We ran PBE+D3(BJ) on TaWS$_{2}$Se$_{2}$ (Pm) and found that its ⟨d$_{NN}$⟩ (Ta site, 6-fold coordination) is 2.542 angstrom.
We ran PBE on cubic BaZrO3 (Pm-3m) and found that its volume per atom is 15.2 Å3/atom. Experiment gives BaZrO3 (Pm-3m) a volume of 14.73 Å³/atom (diffraction).
We ran PBEsol on ZrNbN$_{2}$ (P4/mmm) and found that its electronic density of states near the Fermi level (within about 0.2 eV) is 0.440 states/eV per atom.
We ran WC on ScGaAlN$_{3}$ (P3m1) and found that its electron band mass is 0.46 m_e.